Within PW91, the (001) surface of Pt3Au in C2/c (9.1 Å film) is found to have a work function φ of 5.6 eV.

Within PBE, the (010) facet of niobium vanadium phosphide NbVP2 in No. 44 (t_film = 9.9 Å) is found to have a surface energy of 2.6 J/m².

Within PBEsol, the (110) facet of MgAg2La intermetallic in No. 225 (t_film = 5.0 Å) is found to have a DOS near E_F (about ±0.2 eV) of 0.838 states/eV per atom.

Experiment gives BaS (Fm-3m) a volume of 32.58 Å³/atom (diffraction). Within PBE+D3, rock-salt BaS in Fm-3m (remark: doubtful) is found to have an average volume per atom of 32 Å³/atom.

Within HSE06, the (010) surface of Sn2Ge3SeTe4 in Cm (4.2 Å film) (remark: doubtful: the k-mesh, or the interpolation on it, may be too coarse) is found to have an ionization energy of 4.8 eV.

A sheet of NbSeTe in P-3m1 (5 layers) was studied in r2SCAN (remark: doubtful), where its work function φ equals 5.5 eV.

The (0001) surface of beta-Ge3N4 in P63/m (6.2 Å film) was studied in LDA (remark: doubtful: it includes the strain energy of another functional's geometry), where its surface energy equals 2.3 J/m².

In the lab, GaPO4 (P3121) shows a volume of 12.60 Å³/atom (173 K, diffraction). alpha-gallium phosphate was studied in PBEsol, where its average volume per atom equals 13 Å³/atom.